* Rb2CaSe2O8 (space group #166): vdW-DF-C09 electron effective mass m* 0.49 m0
* C30H32N2O2 (space group #2), at 2 gigapascals: rVV10 volume per atom 8 Å³ per atom [experiment: C30H32N2O2 (P-1) at ambient pressure: volume 9.14 Å³/atom (293 K, diffraction)]
* Nb5TaC3N3 (space group #156): PET-OMat-S (machine-learned potential) arithmetic mean of the Voigt and Reuss shear moduli 162.2 GPa, Young's modulus (Voigt–Reuss–Hill average) 410.0 GPa, elastic stiffness coefficient c11 503.4 GPa, elastic stiffness coefficient c12 170.1 GPa, elastic stiffness coefficient c13 150.9 GPa, elastic stiffness coefficient c33 673.8 GPa
* Hf2ZnAl (space group #123): DFT-r2SCAN near-Fermi-level density of states (DOS, window half-width ≈ 0.2 eV) 0.755 states/eV per atom, mean Fermi velocity ⟨vF⟩ 3.813 10⁵ m/s, structural energy difference relative to the Pmmm form -4.52 meV atom⁻¹
* C24H56BiI9N4 (space group #2), under uniaxial strain of -1.5% in the [010] direction: DFT-HSE06 electron effective mass m* 5.24 m0
* MgCu2GeTe4 (space group #42): TM theoretical band-gap energy 0.3 eV
* Ag7Ni2 (space group #139), Immm starting geometry: SOGGA11 ΔHf 0.1 eV per atom
* ZrPtNi3Pd (space group #160): DFT-PBEsol theoretical band-gap energy 0.0 eV
* Sr3Sc2O7 (space group #139), (001) biaxial strain, ε = +1.5%: DFT-PBEsol volume per atom 15 Å³ per atom
* Ru2Nb2C3 (space group C2/m): DFT-PBEsol volume per atom 12 Å³ per atom
* Hf3NbC2Si2 (space group #156): DFT (LDA) theoretical band-gap energy 0.0 eV
* Sr2AgAuBi2 (space group P-4m2), +1% uniaxial strain along [100]: DFT-HSE06 elastic strain energy 0.432 meV atom⁻¹, σ (uniaxial, tension positive) 0.449 GPa
* Pd4PtSe (space group C2/m): WC near-Fermi-level density of states (DOS, window half-width ≈ 0.2 eV) 0.767 states/eV per atom
* Au4Ag2In3 (space group #12): rVV10 (remark: doubtful: it includes the strain energy of another functional's geometry) ΔHf -0.1 eV per atom
* FeMg6Ge2 (space group #189): DFT-PBEsol elastic stiffness coefficient c13 25.70 GPa, elastic stiffness coefficient c33 96.85 GPa, elastic stiffness coefficient c44 20.22 GPa, largest local magnetic moment (spin contribution) 1.920 μB, Poisson's ratio from the Hill-averaged bulk and shear moduli 0.265, longitudinal wave speed cL in a polycrystal 5.299 km s⁻¹
* Ni3AuIn2 (space group P6/mmm), -1.6% biaxial strain in the (0001) plane: DFT-PBEsol near-Fermi-level density of states (DOS, window half-width ≈ 0.2 eV) 0.801 states/eV per atom, elastic strain energy 7.918 meV atom⁻¹, average in-plane normal stress (+ tensile, − compressive) -4.896 GPa